Simulation summary

| compound | space group | case | functional | remark | theoretical band gap [eV] | lab value |
|---|---|---|---|---|---|---|
| Sc2SeS2 | - | sheet | HSE03 | - | 2.02 | - |
| scheelite-type BaWO4 | - | - | rSCAN | - | 4.98 | - |
| BaLa2Cl8 | C2/m | (100) surface, 8.4 Å film | DFT-PBEsol | - | 4.06 | - |
| In2Ga3AlAs6 (indium gallium aluminum arsenide) | Cm, monoclinic | - | DFT-PBEsol | - | 0.21 | - |
| NaMnP (sodium manganese phosphide) | P4/nmm, tetragonal | (1 0 0) slab, thickness t = 11.1 Å | DFT-PBE | - | 0.00 | - |
| α-Sn | Fd-3m | (001) surface, 10.0 Å film, hydrogen-capped | PBEsol+D3(BJ) | - | 0.40 | bulk Sn (Fd-3m): band gap 0 eV (at an unstated temperature) |
| Ge2SSe | Pmc21 | - | hybrid DFT (HSE06) | doubtful: the k-mesh, or the interpolation on it, may be too coarse | 1.74 | Ge2SSe (alloy, Pnma): band gap 1.38 eV (polarised absorption and photoreflectance) |
| Ni3Ga2Sb2 (nickel gallium antimonide) | C2/m, monoclinic | (0 0 1) slab, thickness t = 10.3 Å | DFT-PBE | - | 0.00 | - |
| HfZrO4 | Pmmn | (100) surface, 7.1 Å film | HSE06@PBE | - | 5.43 | - |
| Pb4S3O | Pm, monoclinic | - | DFT-PBE | - | 0.39 | - |
| As2Te3 | C2/m, monoclinic | two-dimensional crystal, 3-layer | PBE0@PBE | - | 1.40 | bulk As2Te3 (C2/m): band gap 1.0 eV (298 K) |
| Zr2Ti2NbN5 (zirconium titanium niobium nitride) | C2/m, monoclinic | - | DFT-PBE | - | 0.00 | - |
| La2O3 (lanthanum oxide) | P-3m1, trigonal | - | hybrid DFT (HSE06) | - | 5.38 | band gap 5.7 eV |
| ZrNi | - | (001) film, about 8 Å thick, with Pt for the outermost Ni | revPBE | - | 0.00 | - |
| TiZrNTe2 | R3m | - | optB88-vdW | - | 0.00 | - |
| ZrSiTe | P4/nmm | (100) surface, 3.7 Å film | rSCAN | - | 0.00 | - |